First-principles data

tetragonal MoTi2In (P4/mmm) by PET-OMat-S (machine-learned potential) → shear modulus (VRH average) 59.43 GPa, isotropic Young's modulus in the Voigt–Reuss–Hill (VRH) scheme 152.7 GPa, C11 218.8 GPa, C12 81.17 GPa, C13 81.61 GPa, C33 152.6 GPa
rhombohedral In2Ag6Ca3Sr (R3m) by PBEsol → atomic volume 22.6 Å³ per atom
monoclinic Lu2Si2O7 (C2/m) by r2SCAN → mean Lu–neighbor distance (6 nearest neighbors) 2.231 angstrom
Zr2AgAl (Pmm2), on the lattice of Zr2AgIn by TM → density of states within about 0.2 eV of the Fermi energy 0.753 states/eV per atom, Fermi velocity averaged over the Fermi surface 3.003 10⁵ m/s
hexagonal Al6Ga2Ru (P-62m) by r2SCAN → lattice parameter a 7.096 angstrom, c lattice constant 3.262 angstrom, volumetric mass density 4.697 g/cm³, nearest-neighbor distance averaged over all atoms 2.576 angstrom
monoclinic ScYRb2Se2S2 (P2/m) by PBEsol → formation energy per atom -1.76 eV/atom
CoRhPt4Al6 (I4/mmm) by PBEsol → density of states within about 0.4 eV of the Fermi energy 0.377 states/eV per atom, shear modulus (VRH average) 59.77 GPa, isotropic Young's modulus in the Voigt–Reuss–Hill (VRH) scheme 161.6 GPa, C11 271.4 GPa, C12 118.9 GPa, C13 166.2 GPa
Ba2AuSb (Fm-3m) by LDA → formation energy per atom -0.93 eV/atom
orthorhombic NiRhCa (Imma) by vdW-DF-cx → atomic volume 16.0 Å³ per atom
AuAlS2 (P63/mmc) by PET-OMat-S (machine-learned potential) → C44 1.80 GPa, Poisson's ratio νH in the Hill approximation 0.392
monoclinic Mg3RbCsSiAs4 (P2) by PET-OMat-S (machine-learned potential) → shear modulus (VRH average) 14.36 GPa, isotropic Young's modulus in the Voigt–Reuss–Hill (VRH) scheme 34.86 GPa, maximum phonon frequency at Γ (simulation cell) 356.1 cm^-1, formation energy referenced to the C222 phases of Rb2Mg3SiAs4 and Cs2Mg3SiAs4 0.844 meV atom⁻¹, Poisson's ratio νH in the Hill approximation 0.213, vL (polycrystal) 3.317 km/s
monoclinic La6As2SbBi3 (C2/m), at 6 GPa by HSE06 → atomic volume 30.9 Å³ per atom
AlPt2In (Pmm2) by BEEF-vdW → atomic volume 19.3 Å³ per atom
zincblende GaN (F-43m), -1.2% biaxial strain in the (110) plane by PET-OMAD-S (machine-learned potential) → atomic volume 11.2 Å³ per atom; vs observed: unstrained GaN (P63mc): volume 11.52 Å³/atom (diffraction)
monoclinic Zn5BeS4Te2 (Cm) by HSE06 → theoretical Eg (direct) 1.990 eV
tetragonal Mg4CdS4Se (I-4m2), -4.5% biaxial strain in the (110) plane by PET-OMat-S (machine-learned potential) → strain energy Es 17.55 meV atom⁻¹, mean biaxial stress (tension positive) -2.712 GPa
trigonal CdScRbF6 (P312) by PET-MAD-S 1.6 (machine-learned potential) → C44 13.97 GPa, Poisson's ratio νH in the Hill approximation 0.326, vL (polycrystal) 3.681 km/s, polycrystalline transverse sound velocity 1.869 km/s, Debye temperature from elastic wave velocities 234.7 K
rhombohedral Sn2PbSrO6 (R3) by DD-r2SCANH+SOC → theoretical band-gap energy 4.37 eV
monoclinic Hf2Sc2O7 (C2/m) by r2SCAN → theoretical Eg (direct) 5.120 eV
Sc2GeTe (R3m) by SG4 → basal-plane resistivity scaling figure of merit (ρ0λ) 36.80 10⁻¹⁶ Ω m², ρ0 × λ (∥ c) 30.20 10⁻¹⁶ Ω m², total energy with respect to the P63/mmc structure 84.10 meV atom⁻¹
tetragonal ZnBa (P4/mmm) by LDA → density of states within about 0.4 eV of the Fermi energy 0.834 states/eV per atom
AgCuIn2Bi2 (F222) by PBEsol → atomic volume 22.9 Å³ per atom
Heusler SnCo2Sc, +3% biaxial strain in the (001) plane by PET-OMat-S (machine-learned potential) → lowest zone-centre optic mode frequency (negative when imaginary) 168.9 cm^-1
ScTa3Ag4 (I4mm) by r2SCAN (remark: without LO-TO splitting) → highest Γ-point phonon frequency 246 cm^-1